Calculated properties

| Crystal | Space group | Case | Method | Remark | Result | lab value |
|---|---|---|---|---|---|---|
| Co3IrRu | I4mm | (1 1 0) surface, slab thickness = 7.4 Å | PBE | - | magnetic moment per atom 0.93 μB/atom | - |
| Mn2SSe | R-3m | neutral Se vacancy, 28 atoms per supercell, pure elements as reference | PBEsol | - | formation enthalpy 2.68 eV | - |
| In2Ca4N | I41/amd | Se incorporated on the N sublattice, substitution level 1/4 | PBE+D3 | doubtful: it includes the strain energy of another functional's geometry | energy of substitution -0.31 eV | - |
| WTiC | P3m1 | - | PBE | without LO-TO splitting | highest phonon wavenumber at q = 0 (without LO–TO splitting) 665 cm⁻¹ | - |
| WCr2P3 | P-6m2 | (11-20) surface, 6.2 Å film | PBEsol | doubtful | mean nearest-neighbour (NN) spacing 2.278 angstrom; film thickness measured between the outermost atomic centers 5.033 angstrom; separation of the closest pair of atoms 2.209 angstrom | - |
| CsRbSe | P4/nmm | (100) surface, 5.7 Å film | PBEsol | - | VBM depth below vacuum 3.04 eV | - |
| TiZrO4 | Pc | - | GW (G0W0 from PBE) | - | calculated band-gap energy 4.55 eV | TiZrO4 (alloy, Pbcn): band gap 3.65 eV (diffuse reflectance at room temperature) |
| WSSe | P-3m1 | sheet, 2 layers | r²SCAN | - | E_vac − E_CBM 4.30 eV | - |
| Ca2SrF6 | P-3m1 | (10-10) surface, slab thickness = 13.6 Å | r²SCAN | - | VBM depth below vacuum 7.38 eV | - |
| AlBNP | Cm | (010) surface, 6.1 Å film | LDA | - | E_vac − E_CBM 3.86 eV | - |
| TiZrSi4 | Pm | - | PBE | - | length of lattice vector a 3.623 angstrom; b 3.626 angstrom; cell parameter along the c axis 7.346 angstrom; crystallographic density Dx 4.464 g/cc; mean nearest-neighbour (NN) spacing 2.543 angstrom; average distance between Ti and its 10 nearest neighbours 2.688 angstrom | - |
| SiS2 | - | (110)-cut slab, thickness ~10 Å, O replacing the outermost S atoms | HSE06@PBE | - | VBM depth below vacuum 8.40 eV | - |
| Sn2GeSiO8 | Cmm2 | neutral interstitial Li, 24 atoms per supercell, pure elements as reference | PBE+D3 | doubtful: it includes the strain energy of another functional's geometry | formation enthalpy -0.98 eV | - |
| SrCsBr2Cl | Pm | - | PET-MAD-S 1.6 (machine-learned potential) | - | G_VRH 8.47 GPa; isotropic Young's modulus in the Voigt–Reuss–Hill (VRH) scheme 21.87 GPa; highest Γ-point phonon frequency of the simulation cell 242.7 cm⁻¹; ν_VRH 0.291; aggregate compressional wave velocity VP 2.902 km/s; polycrystalline transverse sound velocity 1.577 km/s | - |
| Ga4InP5 | Cm | neutral P vacancy (site 3 of 5), 30 atoms per supercell, pure elements as reference | MACE-MPA-0 (machine-learned potential) | - | formation enthalpy 2.83 eV | - |
| CuYOS | Pmm2 | N incorporated on the O sublattice, at a (001) biaxial strain of +1.6% (ordered structure's axes), site fraction 1/8 | PBEsol | - | length of lattice vector a 3.880 angstrom; b 4.301 angstrom; cell parameter along the c axis 4.040 angstrom; average of the 4 shortest interatomic distances from the doping site 2.077 angstrom; atomic volume change ΔΩ/Ω0 0.321 % | - |